{"compound": "orthorhombic FePd₃Pt₅", "space_group": "Imm2", "system": "spins ferromagnetic", "method": "DFT-r2SCAN", "formation energy [eV per atom]": -0.17}
{"compound": "La4Rh2Cu3Au", "space_group": "Cm", "system": "-1% biaxial strain in the (001) plane", "method": "DFT-PBEsol", "d_max from La to its first coordination shell [Å]": 3.355, "relative change in the (001) interplanar spacing [%]": 1.231}
{"compound": "trigonal Ga₂InNAs₂", "space_group": "P3m1", "method": "DFT-r2SCAN", "D_calc [g/cm³]": 5.636, "avg. NN distance r_NN [Å]": 2.280, "a-axis lattice constant [Å]": 3.836, "unit-cell edge length c [Å]": 19.33}
{"compound": "cubic Nb₆AlIn", "space_group": "Pm-3", "method": "DFT-r2SCAN", "volume per atom [A^3/atom]": 18.0}
{"compound": "tetragonal RuBi₄Br₂", "space_group": "I4/m", "system": "+3% biaxial strain in the (110) plane, other dimensions held", "method": "HSE06+D3(BJ)", "calculated lowest direct bandgap [eV]": 1.530}
{"compound": "rhombohedral Na₂InBiBr₆", "space_group": "R3", "method": "PET-OMat-S (machine-learned potential)", "formation energy [eV per atom]": -1.20}
{"compound": "wurtzstannite CZGS", "system": "+0.8% uniaxial strain along [010]", "method": "DFT-PBEsol", "direction-averaged hole mass m_h (harmonic mean) [m_e]": 0.340, "total energy per atom referenced to zero strain [meV atom⁻¹]": 0.314, "σ_uniaxial (tensile > 0) [GPa]": 0.770}
{"compound": "orthorhombic Mg₂Ni₂Al", "space_group": "Immm", "method": "DFT-r2SCAN", "D(E) averaged from about 0.2 eV below to about 0.2 eV above E_F [states/eV per atom]": 0.422}
{"compound": "tetragonal Cu₂CrGeSe₄", "space_group": "I-42m", "system": "-3% biaxial strain in the (001) plane", "method": "DFT-PBEsol", "relative change in the (001) interplanar spacing [%]": 4.955}
{"compound": "tetragonal Al₃PAs₂", "space_group": "I-4m2", "method": "WC", "direction-averaged hole mass m_h (harmonic mean) [m_e]": 0.263}
{"compound": "CsTlAg2Br4", "space_group": "I222", "method": "HSEsol", "CBM effective mass [m_e]": 1.56}
{"compound": "inverse Heusler Mn2CoGe", "space_group": "F-43m", "system": "-2.25% biaxial strain in the (001) plane", "method": "DFT-PBEsol", "net magnetization [μB/atom]": 0.75, "lab value": "unstrained Mn2CoGe (F-43m): saturation moment per atom = 0.7475 μB (polycrystal, 5 K, SQUID)"}
{"compound": "Mg4CuPdGe2", "space_group": "P-6m2", "system": "+2% uniaxial strain along [1-100]", "method": "DFT-r2SCAN", "average transverse strain [%]": -0.791}
{"compound": "hexagonal MgTi₂B₆", "space_group": "P6/mmm", "method": "GAM", "calculated band-gap energy [eV]": 0.00}
{"compound": "orthorhombic Ca₂PtAu", "space_group": "Amm2", "system": "+2.4% uniaxial strain along [100]", "method": "r²SCAN+SOC", "D(E) averaged from about 0.2 eV below to about 0.2 eV above E_F [states/eV per atom]": 0.353, "average v_F [10⁵ m/s]": 6.655, "σ_uniaxial (tensile > 0) [GPa]": 1.279}
{"compound": "rhombohedral AuSbO₂", "space_group": "R-3m", "method": "AM05", "B_0 [GPa]": 103}
{"compound": "monoclinic PbCd₃S₄", "space_group": "Pm", "system": "+2.25% biaxial strain in the (001) plane", "method": "LAK", "volume per atom [A^3/atom]": 29.2}
{"compound": "trigonal InSbSSe₂", "space_group": "P3m1", "system": "+0.5% uniaxial strain along [11-20]", "method": "r²SCAN+rVV10", "threshold energy for strong absorption (10 per micrometer) [eV]": 1.753, "optical reflectance for 589 nm light [%]": 48.25, "RI at 589 nm": 4.605, "optical constant k at λ = 589 nm": 2.044, "RI at 193 nm": 1.085, "optical constant k at λ = 193 nm": 1.619}
{"compound": "W9Cu", "space_group": "Cmmm", "method": "DFT-r2SCAN", "D_calc [g/cm³]": 18.29, "avg. NN distance r_NN [Å]": 2.695, "a-axis lattice constant [Å]": 3.184, "b-axis lattice constant [Å]": 4.431, "unit-cell edge length c [Å]": 22.12, "mean W-site bond distance (CN = 14) [Å]": 2.914}
{"compound": "hexagonal yttrium monosulfide", "space_group": "P6₃/mmc", "system": "started as wurtzite", "method": "DFT-r2SCAN", "D(E) averaged from about 0.2 eV below to about 0.2 eV above E_F [states/eV per atom]": 0.722, "average v_F [10⁵ m/s]": 4.595, "total energy with respect to the NaCl-type structure [meV atom⁻¹]": 254.0}
{"compound": "Nb5Ag", "space_group": "Cmmm", "system": "-1.6% uniaxial strain along [001]", "method": "DFT-PBEsol", "volume per atom [A^3/atom]": 17.2}
{"compound": "tetragonal Fe₂Mg₂OTe₃", "space_group": "P-4m2", "system": "spins up-up-down-down", "method": "DFT-PBEsol", "avg. NN distance r_NN [Å]": 2.351}
{"compound": "triclinic C₁₂H₁₆Cl₄N₂O₆Pt", "space_group": "P-1", "system": "at 2 GPa", "method": "DFT (LDA)", "remark": "doubtful", "direction-averaged hole mass m_h (harmonic mean) [m_e]": 2.077}
{"compound": "cubic Pd₇Sb", "space_group": "Fm-3m", "method": "DFT-r2SCAN", "D_calc [g/cm³]": 11.56, "avg. NN distance r_NN [Å]": 2.803, "a-axis lattice constant [Å]": 7.927, "mean Pd-site bond distance (CN = 12) [Å]": 2.803}